BaCaIr$_{2}$O$_{8}$ (C2, #5) / SOGGA / calculated VBM–CBM gap 0.00 eV
Ta3Cr2Rh (P4/mmm) / GGA-PBEsol / calculated VBM–CBM gap 0.00 eV
Ti$_{5}$Al (P$\bar{6}$2m, #189) / HSE06 / calculated VBM–CBM gap 0.00 eV
B$_{7}$N$_{4}$P$_{3}$ (I$\bar{4}$m2, #119), uniaxial [100] strain of +1% / HSE06 / calculated VBM–CBM gap 1.54 eV
MgHg$_{2}$Zn$_{2}$S$_{5}$ (C222$_{1}$, #20) / HSE12s / calculated VBM–CBM gap 1.84 eV
CuCdSn4O6 (Pm) / GGA-PBEsol / calculated VBM–CBM gap 0.00 eV
Ag$_{2}$PdF$_{3}$Br (Amm2, #38), in the K$_{2}$PdF$_{3}$Br lattice / rMGGAC / calculated VBM–CBM gap 1.40 eV
SrMoO3 (Imma), +1.5% uniaxial strain along [001], other dimensions held / HSE06 / calculated VBM–CBM gap 0.00 eV
BaCeMn2O6 (P4/mmm) / PBEsol+U / calculated VBM–CBM gap 0.00 eV
C$_{10}$H$_{15}$N$_{3}$O$_{8}$ (P1, #1) / HSE06+D3 / calculated VBM–CBM gap 5.92 eV
Ge2SeTe (Cm), +3% biaxial strain in the (001) plane / mBJ / calculated VBM–CBM gap 0.51 eV
HfO$_{3}$ (Cmcm, #63), +1% (010) biaxial strain, out-of-plane dimension fixed / MS0 / calculated VBM–CBM gap 4.03 eV
Sn$_{3}$Bi$_{4}$ (P$\bar{4}$3m, #215), under 2 GPa pressure / HSE06 / calculated VBM–CBM gap 0.32 eV
La$_{4}$RuAg$_{2}$ (C2/m, #12), under 6 GPa pressure / OFR2 / calculated VBM–CBM gap 0.00 eV
Mg$_{2}$PbZnTe$_{4}$ (Pm, #6) / GW (G₀W₀@PBEsol) / calculated VBM–CBM gap 1.21 eV
LaLuK$_{2}$F$_{8}$ (P4/mmm, #123) / PBEsol+D3(BJ) / calculated VBM–CBM gap 6.20 eV
GeS (P2$_{1}$/m, #11) / LDA / calculated VBM–CBM gap 0.00 eV [expt.: GeS (orthorhombic, Pnma): band gap 1.74 eV (4.2 K)]
TaNiGa$_{2}$ (P4/mmm, #123) / GGA-PBEsol / calculated VBM–CBM gap 0.00 eV
MnNiCl$_{6}$ (P$\bar{3}$1m, #162) / HSE06 / calculated VBM–CBM gap 1.87 eV
C$_{26}$H$_{20}$N$_{2}$O$_{4}$Se$_{4}$ (C2/c, #15) / r2SCAN+D3(BJ) / calculated VBM–CBM gap 1.10 eV
PtHg8 (I4/mmm) / HSE06 / calculated VBM–CBM gap 0.00 eV
BaSnO$_{3}$ (R$\bar{3}$, #148) / HSE06 / calculated VBM–CBM gap 4.47 eV [expt.: BaSnO3 (Pm-3m): band gap 3.15 eV (powder, diffuse reflectance)]
SbGa$_{4}$NAs$_{4}$ (R3m, #160) / rMS-RPBEl / calculated VBM–CBM gap 0.00 eV
ZnInAsSe (R3m) / WC (remark: doubtful: the gap is so narrow that the bands may be crossed or inverted) / calculated VBM–CBM gap 0.04 eV